PBE+U predicts that SrMn2Sb2O8 [R-3, rhombohedral] has a magnetic moment per atom of 0.00 μB per atom.

PBEsol gives AuIn4 [C2/m, monoclinic] a V/N of 24.1 Å³ per atom.

LDA predicts that MgSiO3 [C2/m, monoclinic] has a wavenumber of the lowest-lying optical phonon at the Brillouin zone centre (negative if imaginary) of 155.9 1/cm, a mean electronic dielectric constant ε∞ of 2.963 and a static refractive index n(0) averaged over directions of 1.722. In the lab, MgSiO3 (Pbca) shows an electronic permittivity of 2.69 (along b, 60 K, polarised infrared reflectance). In the lab, MgSiO3 (enstatite (orthorhombic)) shows a refractive index of 1.65 (at 589 nm, single value).

PBE+U predicts that Li6MnO4 [P42/nmc, tetragonal] has a length of lattice vector a of 6.676 Å and a unit cell dimension c of 4.700 Å.

PBEsol predicts that Cs2LiCoF6 [R-3m] has a length of lattice vector a of 6.096 Å, a unit cell dimension c of 28.94 Å, a ρ of 4.767 g/cm^3, a mean nearest-neighbour (NN) spacing of 2.177 Å, a minimum first-shell distance around Cs of 3.015 Å and a distance from Cs to its farthest first-shell neighbor of 3.112 Å.

PBE gives InGa3N4 [P3m1] a V/N of 13.1 Å³ per atom.

PBEsol gives HgBe4Te5 [I-4m2, tetragonal] a V/N of 24.3 Å³ per atom.

PBEsol predicts that ordered Sn0.25Ge0.75S [Cm, monoclinic] has a ρ of 4.762 g/cm^3, a mean nearest-neighbour (NN) spacing of 2.585 Å, a length of lattice vector a of 6.736 Å, a cell parameter along the b axis of 3.819 Å, a unit cell dimension c of 12.83 Å and a conventional-cell β of 100.8 °.